Computed values

crystal  symmetry  system  theory  mean atomic volume [A^3/atom]  experiment
Zr$_{7}$AgGa$_{2}$  P4/mmm, tetragonal  -  DFT-PBEsol  19.6  -
V$_{8}$Ru$_{4}$Pd$_{3}$  I4/mmm, tetragonal  -  DFT-r2SCAN  13.9  -
GeMoO$_{5}$  Cmcm, orthorhombic  -  r²SCAN+U  12.0  -
La$_{2}$Pt  Pnnm, orthorhombic  -  DFT-r2SCAN  34.4  -
Fe$_{4}$Ge$_{2}$B  I4/mcm, tetragonal  -  DFT-r2SCAN  12.0  -
AgSc$_{15}$O$_{15}$(SeO$_{3}$)$_{7}$(SeO$_{4}$)  P1, triclinic  -  DFT-r2SCAN  13.8  -
NaNbN$_{2}$  R$\bar{3}$m, rhombohedral  -  DFT-r2SCAN  11.9  -
Th$_{3}$Sc$_{3}$Zr$_{4}$Pt$_{7}$Au$_{3}$Pb$_{7}$Sn$_{3}$  R3m, rhombohedral  -  r²SCAN+rVV10  23.7  -
CuHf$_{31}$N$_{32}$  Pm$\bar{3}$m, cubic  treated as non-magnetic  DFT-r2SCAN  11.6  -
ordered MgTe$_{0.2}$Se$_{0.6}$S$_{0.2}$  R3m, rhombohedral  -  HSE06+D3  19.8  -
Zr$_{2}$NiSi$_{4}$SbTe  Cmmm, orthorhombic  -  DFT-r2SCAN  18.1  -
LuScC  R3m  -  r²SCAN+D4  19.0  -
In2Si4O9  P63/m  -  DFT-r2SCAN  12.4  -
diamond cubic Si  Fd-3m  -  r²SCAN+rVV10  20.1  volume 20.02 Å³/atom (diffraction)
Mo13N18  P-62m  -  DFT-r2SCAN  10.1  -
ordered InSb$_{0.5}$As$_{0.5}$  P2$_{1}$2$_{1}$2$_{1}$, orthorhombic  -  r²SCAN+rVV10  30.7  -